First-principles data

At the PBE level, NbZrO₄ in P4̄m2, #115 (-2.4% (001) biaxial strain) shows a theoretical band gap of 0.00 eV. At the optB88-vdW level, barium indate in Ima2, #46 shows a theoretical band gap of 1.04 eV. Experiment gives it an optical gap of 2.94 eV (at an unstated temperature, by diffuse reflectance spectroscopy, on a polycrystal).